First-principles data

Crystal, Space group, observed, Method, Volume [Å³ per atom]
Li3Sb, Fm-3m, volume = 17.64 Å³/atom (diffraction), DFT (PBEsol), 17.1